Simulation summary

With DFT (r2SCAN), we obtain for rhombohedral Tl₂BeSiO₄ (space group R3, #146) an atomic volume of 13 Å^3/atom.
With r2SCAN+U, we obtain for rhombohedral PbV₂O₇ (space group R-3, #148) an atomic volume of 18 Å^3/atom.
Calculations on SrCaZnF6 (space group Cmc21) with DFT (r2SCAN) yield an atomic volume of 14 Å^3/atom.
With DFT (r2SCAN), we obtain for monoclinic In₂Te₃ (indium(III) telluride) (space group Cc, #9) an atomic volume of 37 Å^3/atom. Experimentally, In2Te3 (F-43m) has a volume of 35.18 Å³/atom (diffraction).